{"formula": "CaSn₅Te₆ (calcium tin telluride)", "sg": "C2/m", "xc": "PET-OMat-S (machine-learned potential)", "volume per atom [A^3/atom]": 33.1}
{"formula": "BiBa₆Sb₂Br₃", "sg": "C2/m", "xc": "r2SCAN", "volume per atom [A^3/atom]": 43.1}
{"formula": "face-centered cubic palladium", "case": "under biaxial strain of +0.8% in the (110) plane", "xc": "EAM (force field)", "volume per atom [A^3/atom]": 14.8, "expt.": "unstrained Pd (Fm-3m): volume = 14.75 Å³/atom (diffraction)"}
{"formula": "CsCuC2", "sg": "P42/mmc", "case": "-0.75% uniaxial strain along [110]", "xc": "r2SCAN", "volume per atom [A^3/atom]": 28.0}
{"formula": "K₄AuCl₃ (potassium gold chloride)", "sg": "Pm-3m", "xc": "r2SCAN", "volume per atom [A^3/atom]": 32.7}
{"formula": "D019 GaFe₃", "case": "under biaxial strain of +1.6% in the (10-10) plane", "xc": "PBEsol", "volume per atom [A^3/atom]": 11.8, "expt.": "unstrained GaFe3 (Pm-3m): volume = 12.67 Å³/atom (diffraction)"}
{"formula": "intermetallic Pt₃Cu", "sg": "P4/mmm", "xc": "r²SCAN+SOC", "volume per atom [A^3/atom]": 14.4}
{"formula": "KInCl₃ (potassium indium chloride)", "sg": "R3", "xc": "r2SCAN", "volume per atom [A^3/atom]": 31.7}
{"formula": "Ni₃In₂Ge (nickel indium germanide)", "sg": "P6/mmm", "xc": "MACE-MPA-0 (machine-learned potential)", "volume per atom [A^3/atom]": 16.5}
{"formula": "intermetallic Nb₂Mo₃", "sg": "R-3m", "case": "at 2 gigapascals", "xc": "r²SCAN+D3(BJ)", "volume per atom [A^3/atom]": 16.1}
{"formula": "Hf₂MoC₃ (hafnium molybdenum carbide)", "sg": "C2/m", "xc": "HISS", "volume per atom [A^3/atom]": 11.5}
{"formula": "ordered In₀.₂₅Ga₀.₂₅Al₀.₅N", "sg": "Amm2", "case": "under biaxial strain of -0.5% in the (001) plane", "xc": "r2SCAN", "volume per atom [A^3/atom]": 11.8}
{"formula": "GeZr₂S₃Se₃", "sg": "P3m1", "case": "under biaxial strain of +0.75% in the (10-10) plane", "xc": "rVV10", "volume per atom [A^3/atom]": 23.9}
{"formula": "ilmenite lithium niobate", "case": "under biaxial strain of -1% in the (11-20) plane", "xc": "HSE06", "volume per atom [A^3/atom]": 11.0, "expt.": "unstrained LiNbO3 (R-3): volume = 11.26 Å³/atom (diffraction)"}
{"formula": "Sn3Si2", "sg": "Imm2", "xc": "HSE06", "volume per atom [A^3/atom]": 28.5}
{"formula": "CsK2Bi", "sg": "Immm", "xc": "r2SCAN", "volume per atom [A^3/atom]": 42.4}
{"formula": "ordered In₀.₇₅Ga₀.₂₅P₀.₇₅As₀.₂₅", "sg": "Cm", "case": "under biaxial strain of +1.2% in the (001) plane", "xc": "HSE06", "volume per atom [A^3/atom]": 25.3}
{"formula": "titanium monosilicide", "sg": "Fm-3m", "xc": "PET-MAD-S 1.6 (machine-learned potential)", "volume per atom [A^3/atom]": 16.2}
{"formula": "LaIr2Al2", "sg": "I4/mmm", "xc": "PBEsol", "volume per atom [A^3/atom]": 18.6}
{"formula": "ordered In₀.₂₅Ga₀.₇₅As", "sg": "Cm", "xc": "PBEsol", "volume per atom [A^3/atom]": 24.0}
{"formula": "intermetallic YPdCu₄", "sg": "R3m", "xc": "MACE-MPA-0 (machine-learned potential)", "volume per atom [A^3/atom]": 15.6}
{"formula": "BiNi₂PTe₂", "sg": "Pm", "xc": "r²SCAN+rVV10", "volume per atom [A^3/atom]": 21.5}
{"formula": "ordered In₀.₅Ga₀.₂₅Al₀.₂₅P", "sg": "P3m1", "xc": "PET-MAD-S 1.6 (machine-learned potential)", "volume per atom [A^3/atom]": 23.0}
{"formula": "Sr2NiSi3", "sg": "Pmm2", "xc": "r2SCAN", "volume per atom [A^3/atom]": 22.2}